With DFT-PBE, we obtain for hexagonal tungsten disilicide a volume of 13.6 Å³ per atom. In experiments on WSi2 (I4/mmm), the volume is 13.48 Å³/atom (diffraction). With DFT (r2SCAN), we obtain for La$_{3}$TeS$_{2}$ (space group I4/mmm) a volume of 28.6 Å³ per atom. With DFT-PBE, we obtain for ReSTe (space group F-43m) a volume of 22.1 Å³ per atom. In the lab, ReSTe (F-43m) shows a volume of 21.19 Å³/atom (diffraction). Calculations on Al$_{2}$PAs (space group Pmc2$_{1}$) with DFT-PBE yield a volume of 22.1 Å³ per atom. Calculations on Sb$_{4}$Se$_{3}$Te$_{3}$ (space group Cm) with PBE+D3(BJ) yield a volume of 28.8 Å³ per atom. With SevenNet-l3i5 (machine-learned potential), we obtain for MgZnAl4O8 (space group F-43m) a volume of 9.8 Å³ per atom. Calculations on BST50 (space group Fm$\bar{3}$m) with SevenNet-0 (machine-learned potential) yield a volume of 12.7 Å³ per atom. With DFT-PBEsol, we obtain for titanium cobalt palladium germanide (Ti$_{3}$CoPd$_{2}$Ge$_{3}$) (space group Amm2) a volume of 14.6 Å³ per atom. Calculations on Al12AgAu3 (space group Im-3m) with MACE-MPA-0 (machine-learned potential) yield a volume of 16.3 Å³ per atom. With DFT-PBE, we obtain for α-lithium oxide a volume of 8.2 Å³ per atom. Experimentally, it has a volume of 8.22 Å³/atom (diffraction). Calculations on gallium aluminum oxide (Ga$_{3}$AlO$_{6}$) (space group Cm) with r²SCAN+D4 yield a volume of 10.1 Å³ per atom. Calculations on M'-lutetium tantalate (space group P2/c) with MACE-MPA-0 (machine-learned potential) (remark: doubtful: it relaxed to a cell whose proportions differ from the given one's by over 8%) yield a volume of 12.6 Å³ per atom. When it is measured, the volume is 11.92 Å³/atom (diffraction). Calculations on Mn$_{2}$P$_{2}$As$_{3}$Cl$_{3}$ (space group P31m) with rev-vdW-DF2 yield a volume of 21.1 Å³ per atom. Calculations on platinum palladium bismuth antimonide (Pt$_{3}$PdBi$_{7}$Sb) (space group R3) with MACE-MPA-0 (machine-learned potential) yield a volume of 26.2 Å³ per atom. Calculations on tin silicide (SnSi) (space group P6$_{3}$mc) with LAK yield a volume of 28.4 Å³ per atom. Calculations on Sn$_{4}$Si$_{3}$Ge$_{5}$ (space group Cm) with DFT (r2SCAN) yield a volume of 25.9 Å³ per atom. Calculations on magnesium zinc fluoride (MgZn$_{3}$F$_{8}$) (space group Immm) with DFT-PBEsol yield a volume of 11.5 Å³ per atom. With DFT-PBEsol, we obtain for cubic cesium lead fluoride a volume of 22.2 Å³ per atom. Measurements on it find a volume of 21.77 Å³/atom (diffraction). With MACE-MPA-0 (machine-learned potential), we obtain for MgSnP2 (space group I-42d) a volume of 25.2 Å³ per atom. With PET-MAD-S 1.6 (machine-learned potential), we obtain for Nb2Si3C5 (space group Imm2) a volume of 11.8 Å³ per atom. With DFT (LDA), we obtain for In$_{2}$GaAlSbAs$_{3}$ (space group Pmm2) a volume of 26.2 Å³ per atom. Calculations on CdZnNb2O7 (space group C2) with PET-OMat-S (machine-learned potential) yield a volume of 15.2 Å³ per atom. With DFT (r2SCAN), we obtain for the Ca-La-Cd-Pb compound Ca$_{3}$La$_{3}$CdPb (space group R$\bar{3}$m) a volume of 33.0 Å³ per atom. With DFT-PBE, we obtain for Cd$_{4}$Se$_{3}$S (space group P$\bar{4}$3m) a volume of 29.2 Å³ per atom. With PET-MAD-S 1.6 (machine-learned potential), we obtain for Pt$_{2}$GeSi (space group Pmma) a volume of 15.4 Å³ per atom. Calculations on Ta$_{2}$NbW$_{5}$C$_{2}$N$_{6}$ (space group I4mm) with PET-OMAD-S (machine-learned potential) (remark: doubtful: it relaxed to a cell whose proportions differ from the given one's by over 8%) yield a volume of 10.5 Å³ per atom. Calculations on Al$_{3}$AsSb$_{2}$ (space group Imm2) with DFT (r2SCAN) yield a volume of 27.2 Å³ per atom. Calculations on B1 lead selenide with PET-OMat-S (machine-learned potential) yield a volume of 30.0 Å³ per atom. Experiment gives it a volume of 28.67 Å³/atom (298 K, diffraction). Calculations on Mg$_{7}$GeN$_{6}$ (space group Ibam) with PET-OMAD-S (machine-learned potential) yield a volume of 11.8 Å³ per atom. Calculations on Sn$_{2}$GeSi (space group C2/m) with MACE-MPA-0 (machine-learned potential) yield a volume of 27.7 Å³ per atom. Calculations on barium cadmium tin arsenide (Ba$_{4}$CdSnAs$_{4}$) (space group Cm) with PET-MAD-S 1.6 (machine-learned potential) yield a volume of 33.4 Å³ per atom. With DFT-PBEsol, we obtain for Zn$_{4}$Te$_{2}$SeS (space group P$\bar{4}$2m) a volume of 24.2 Å³ per atom.